Simulation summary

Compound & Symmetry & System & Method & Remark & Volume [A^3/atom] & expt. \\
\hline
tungsten phosphide & P-6m2, hexagonal & - & GGA-PBE & - & 14.6 & WP (Pnma): volume 14.39 Å³/atom (diffraction) \\
NiPtCuAl & F-43m, cubic & - & PET-OMat-S (machine-learned potential) & - & 13.1 & - \\
Ti & Im-3m & - & PET-MAD-S 1.6 (machine-learned potential) & - & 17.3 & volume 17.68 Å³/atom (298 K, diffraction) \\
NaAgCuF4 & Pc, monoclinic & - & DFT-LDA & - & 12.0 & - \\
magnesium aluminate & R3m, rhombohedral & under biaxial strain of -1.5% in the (0001) plane & rigid-ion Morse (force field) & - & 9.1 & unstrained MgAl2O4 (Fd-3m): volume 9.87 Å³/atom (diffraction) \\
KFeHf2O6 & Amm2, orthorhombic & - & MACE-MPA-0 (machine-learned potential) & not the ground state & 14.1 & - \\
8H-zinc sulfide & P63mc, hexagonal & under biaxial strain of -0.5% in the (10-10) plane & Stillinger-Weber (force field) & - & 19.7 & unstrained ZnS (8-layer polytype, P63mc): volume 19.71 Å³/atom (diffraction) \\
θ-tantalum nitride & P-6m2, hexagonal & +2.4% uniaxial deformation along [1-100] & MACE-MPA-0 (machine-learned potential) & - & 11.0 & unstrained TaN (P-6m2): volume 10.78 Å³/atom (diffraction) \\
B3PAsSb & Imm2 & - & MACE-MPA-0 (machine-learned potential) & - & 14.5 & - \\
Ca2ZrNbO6 & I4/m, tetragonal & - & r²SCAN & - & 12.8 & - \\
wurtzite ZnO & P63mc & +0.75% biaxial strain in the (0001) plane & Tersoff (force field) & - & 11.9 & unstrained ZnO (P63mc): volume 11.90 Å³/atom (293 K, diffraction) \\
eitelite Na2MgC2O6 & - & 5 GPa & PET-MAD-S 1.6 (machine-learned potential) & - & 9.8 & Na2MgC2O6 (R-3) at ambient pressure: volume 10.52 Å³/atom (diffraction) \\